First-principles data

| Formula | Symmetry | Case | observed | Method | Remark | Theoretical band gap [eV] |
|---|---|---|---|---|---|---|
| greenockite (CdS) | - | biaxially strained by -1.2% in the (112̄0) plane | unstrained CdS (wurtzite, P63mc): band gap 2.45 eV | LDA | - | 1.02 |
| GeBi₂Sb₂S₇ | P3m1 | - | - | PBE0@PBE | - | 1.44 |
| ordered ZnS₀.₇₅Se₀.₂₅ | P3m1 | biaxially strained by +2% in the (0001) plane | - | GGA-PBE | - | 1.40 |
| TaVMoO8 | Cm | +2% uniaxial strain along [001], other dimensions held | - | r²SCAN | - | 1.41 |
| ordered W₀.₅Mo₀.₅S₂ | P6̄m2 | - | W0.5Mo0.5S2 (alloy, P63/mmc): band gap 1.4 eV (photoluminescence at ambient conditions) | GW (G0W0@PBE) | - | 1.15 |
| Cs₂SiSe₄ | C2/m | - | - | r²SCAN0 | - | 3.77 |
| InTe | - | 2D form, in-plane ε_xx = ε_yy = +2% | - | HSE | - | 1.61 |
| ordered ZnS₀.₅Se₀.₅ | P3m1 | - | - | GGA-PBE | - | 1.48 |
| LiI | Fm3̄m | - | band gap 6.1 eV (rock salt, mostly low-temperature values) | GGA-PBE | - | 4.18 |
| ordered Zr₀.₅Ti₀.₅O₂ | P2/c | biaxially strained by +1% in the (010) plane | unstrained Zr0.5Ti0.5O2 (alloy, Pbcn): band gap 3.65 eV (diffuse reflectance at room temperature) | HSE | doubtful: the step to a band edge, which was taken from another method's bands, may not hold here | 4.42 |
| CaSnPbCl₆ | P312 | biaxially strained by -1.2% in the (0001) plane | - | HSE06@PBE | - | 3.82 |
| 4H-ZnS | - | biaxially strained by -0.75% in the (0001) plane | unstrained ZnS (4H, P63mc): band gap 3.85 eV | PBE+D3(BJ) | - | 2.43 |
| CaHfCo₅Ni₅ | Cmm2 | under uniaxial strain of -3.6% in the [010] direction, other dimensions fixed | - | LDA | - | 0.00 |
| cubic perovskite SrFeO3 | Pm-3m | - | SrFeO3 (Pm-3m): band gap 0.0 eV (film, ellipsometry) | LDA | - | 0.00 |
| Na₂Ni₂CS | P4mm | - | - | LDA | - | 0.00 |
| HfSi₂N₄ | R3m | keeping the GeSi₂N₄ lattice | - | HSE | - | 3.47 |
| ordered GaAs₀.₇₅P₀.₂₅ | P4̄3m | - | GaAs0.75P0.25 (alloy, F-43m): band gap 1.72 eV (film, photoluminescence) | PBE+D2 | - | 0.92 |
| Bi2Se3 | - | sheet | - | HSE06@PBE | - | 1.37 |
| ZrAl2Sn | Pmm2 | +1% uniaxial strain along [100] | - | WC | - | 0.00 |
| MgZnTi2O6 | R3 | +1% biaxial strain in the (0001) plane | - | GGA-PBE | - | 3.21 |
| rock-salt KI | - | - | band gap 6.0 eV (rocksalt) | GW (G0W0@LDA) | - | 5.96 |
| Sc₂Ge₂Te₅ | P3̄m1 | - | - | GW (G0W0@PBEsol) | - | 1.03 |
| Mg₂HgZnTe₄ | R3m | - | - | PBE0 | - | 1.94 |
| Li6PtPb2 | P-62m | - | - | GGA-PBE | - | 0.00 |